LDA predicts that CaRu2Al3 (space group P4/mmm) has an E_f of -0.50 eV atom⁻¹.
SevenNet-0 (machine-learned potential) gives YZrF6 (space group Fm-3m) an E_f of -3.61 eV atom⁻¹.
r2SCAN predicts that Fr2MoAgBr6 (space group Fm-3m) has an E_f of -1.35 eV atom⁻¹.
AM05 gives SrZn5 (space group P6/mmm) an E_f of -0.19 eV atom⁻¹.
In experiments on RbICl2 (Pnma), the formation enthalpy is -491.3 kJ/mol (powder, reaction calorimetry with aqueous silver nitrate). GAM predicts that RbICl2 (rubidium dichloroiodide) (space group P6_3/mmc) has an E_f of -1.13 eV atom⁻¹.
HSE06+D3(BJ) gives Hg3Sb2AsP3 (space group P31m) (remark: doubtful: it relaxed to a cell whose proportions differ from the given one's by over 8%) an E_f of 0.15 eV atom⁻¹.
MACE-MPA-0 (machine-learned potential) predicts that LaCuOS (space group P4/nmm) has an E_f of -2.13 eV atom⁻¹.
HSE06+D3(BJ) predicts that Ca2AsPS6 (space group R3) has an E_f of -1.17 eV atom⁻¹.
Experimentally, CaAl2O4 (P21/c) has a formation enthalpy of -2326.3 kJ/mol (298.15 K). r2SCAN+D3(BJ) gives CaAl2O4 (space group Fd-3m) an E_f of -3.23 eV atom⁻¹.
PBEsol gives InNbO4 (space group P21212) an E_f of -2.22 eV atom⁻¹.
PBEsol predicts that InGa4AsN3Sb (space group Cm) has an E_f of -0.07 eV atom⁻¹.
PET-OMat-S (machine-learned potential) gives Fe3CoNi2 (space group Pmmm) an E_f of -0.02 eV atom⁻¹.